Computed values

With LDA, we obtain for Pt3Ni5Si8 (Cm, No. 8) a density of states within about 0.4 eV of the Fermi energy of 0.306 states/eV per atom.

With r²SCAN, we obtain for RuCoPd2Si8 (P2/m, No. 10) a density of states within about 0.4 eV of the Fermi energy of 0.248 states/eV per atom.

With PBEsol, we obtain for Hf6O (P-31c, No. 163) ((0001)-plane biaxial strain: +2%, cell clamped out of plane) a density of states within about 0.4 eV of the Fermi energy of 0.620 states/eV per atom, an energy difference ΔE with respect to the unstrained lattice of 14.66 meV/atom and an avg. in-plane stress (+ = tension) of 5.925 GPa.

With PBEsol, we obtain for TaSi5Ge6 (P-4m2) a density of states within about 0.4 eV of the Fermi energy of 0.326 states/eV per atom.

With optB88-vdW, we obtain for GeGa4Te7 (P-3m1, No. 164) a density of states within about 0.4 eV of the Fermi energy of 0.455 states/eV per atom.

With rev-vdW-DF2, we obtain for Nb3ReS4Se4 (P3m1, No. 156) a density of states within about 0.4 eV of the Fermi energy of 0.667 states/eV per atom.

Calculations on Ba2CdSnH8 (P4mm, No. 99) with revPBE+D3 yield a density of states within about 0.4 eV of the Fermi energy of 0.070 states/eV per atom.

Calculations on ZrTi3Nb2N6 (P4/mmm) (+4.5% uniaxial strain along [100]) with PBEsol yield a density of states within about 0.4 eV of the Fermi energy of 0.453 states/eV per atom, an energy difference ΔE with respect to the unstrained lattice of 23.96 meV/atom and a uniaxial stress (tension positive) of 16.67 GPa.

Calculations on TaW3S8 (Imm2, No. 44) (keeping the TaW3Se8 lattice) with LDA (remark: doubtful) yield a density of states within about 0.4 eV of the Fermi energy of 0.205 states/eV per atom.

With PBEsol, we obtain for Pt5Pd3Si8 (Pm, No. 6) (pressurized to 3 GPa) a density of states within about 0.4 eV of the Fermi energy of 0.249 states/eV per atom.

With PBEsol, we obtain for Ba2YCu3O8 (P4/mmm, No. 123) (under biaxial strain of +1.5% in the (100) plane) a density of states within about 0.4 eV of the Fermi energy of 0.538 states/eV per atom, an energy difference ΔE with respect to the unstrained lattice of 2.932 meV/atom and an avg. in-plane stress (+ = tension) of 2.695 GPa.

Calculations on Fe2PtPd (P4/mmm) (spins alternating (001) planes) with PBE yield a density of states within about 0.4 eV of the Fermi energy of 0.893 states/eV per atom and a largest local magnetic moment (spin contribution) of 2.933 μ_B.

Calculations on W3MoTe8 (Pm) (+2.25% uniaxial strain along [001], other dimensions held) with PBE+D3(BJ) yield a density of states within about 0.4 eV of the Fermi energy of 0.305 states/eV per atom, an energy difference ΔE with respect to the unstrained lattice of 1.659 meV/atom and a uniaxial stress (tension positive) of 0.772 GPa.

With rSCAN, we obtain for spinel CuRh2Se4 (pressurized to 20 GPa) a density of states within about 0.4 eV of the Fermi energy of 0.390 states/eV per atom.

With PBE, we obtain for SrNiO2 (Cmcm, No. 63) (FM ordering) a density of states within about 0.4 eV of the Fermi energy of 0.400 states/eV per atom, a spin polarization P close to the Fermi level of -29.88 % and a largest local magnetic moment (spin contribution) of 0.448 μ_B.

Calculations on Ti3VO8 (C2/m, No. 12) with PW91 (remark: doubtful) yield a density of states within about 0.4 eV of the Fermi energy of 0.282 states/eV per atom and a spin polarization P close to the Fermi level of 87.14 %.

Calculations on Cd3Sn5S8 (Fmm2, No. 42) with vdW-DF-C09 (remark: doubtful) yield a density of states within about 0.4 eV of the Fermi energy of 0.150 states/eV per atom.

Calculations on Nb3VO8 (C2/m, No. 12) with WC yield a density of states within about 0.4 eV of the Fermi energy of 0.479 states/eV per atom, a spin polarization P close to the Fermi level of 27.82 % and a largest local magnetic moment (spin contribution) of 1.816 μ_B.

Calculations on MoSi2C3 (P3m1, No. 156) with LDA (remark: doubtful: the average over energy may be far from the value at the Fermi level itself, and can even change the other way) yield a density of states within about 0.4 eV of the Fermi energy of 0.357 states/eV per atom.

With vdW-DF-cx, we obtain for C14 ZrMn2 (non-spin-polarized) a density of states within about 0.4 eV of the Fermi energy of 1.385 states/eV per atom and a total energy relative to the ferromagnetically initialized calculation of 1.94 meV per Mn atom.

With PBEsol, we obtain for TiZr2TaSe8 (C2/m, No. 12) (under biaxial strain of -0.75% in the (100) plane) (remark: doubtful: the average over energy may be far from the value at the Fermi level itself, and can even change the other way) a density of states within about 0.4 eV of the Fermi energy of 0.359 states/eV per atom.

With PBE, we obtain for K2AuF4 (C2/m, No. 12) (P2/c before relaxation) (remark: doubtful) a density of states within about 0.4 eV of the Fermi energy of 0.381 states/eV per atom.

With optB88-vdW, we obtain for ordered TaW0.5Mo0.5S4 (Cm, No. 8) (under biaxial strain of +2.4% in the (001) plane) a density of states within about 0.4 eV of the Fermi energy of 0.407 states/eV per atom.

With PBE, we obtain for Ni2Mo (P63/mmc) a density of states within about 0.4 eV of the Fermi energy of 1.456 states/eV per atom.

Calculations on HgS (mercury(II) sulfide) (P3121, No. 152) with r²SCAN (remark: doubtful) yield a density of states within about 0.4 eV of the Fermi energy of 0.250 states/eV per atom.

Calculations on BaNi2PAs (P4mm, No. 99) (non-spin-polarized) with PBE (remark: doubtful) yield a density of states within about 0.4 eV of the Fermi energy of 0.709 states/eV per atom.

Calculations on C14 Laves phase TiFe2 (P63/mmc) with PBE yield a density of states within about 0.4 eV of the Fermi energy of 1.120 states/eV per atom, a spin polarization P close to the Fermi level of -7.30 % and a largest local magnetic moment (spin contribution) of 1.718 μ_B. Experiment gives TiFe2 (P63/mmc) an ordered moment of 1.4 μB (for Fe, the largest, on the 6h site, at 4 K).

With PBE, we obtain for Ta3VSe10 (Cm, No. 8) a density of states within about 0.4 eV of the Fermi energy of 0.520 states/eV per atom.

Calculations on In2AlNSb2 (C2/m, No. 12) with PBEsol yield a density of states within about 0.4 eV of the Fermi energy of 0.361 states/eV per atom.

Calculations on Ta3CN2 (Pmm2, No. 25) (-1.6% [100] uniaxial strain) with PBEsol yield a density of states within about 0.4 eV of the Fermi energy of 0.238 states/eV per atom, an energy difference ΔE with respect to the unstrained lattice of 5.877 meV/atom and a uniaxial stress (tension positive) of -10.40 GPa.

With r²SCAN, we obtain for SnSi2 (P3m1, No. 156) a density of states within about 0.4 eV of the Fermi energy of 0.071 states/eV per atom.

Calculations on CdTe5 (Pmna, No. 53) (-0.5% [010] uniaxial strain) with r2SCAN+D3(BJ)-ATM yield a density of states within about 0.4 eV of the Fermi energy of 0.483 states/eV per atom.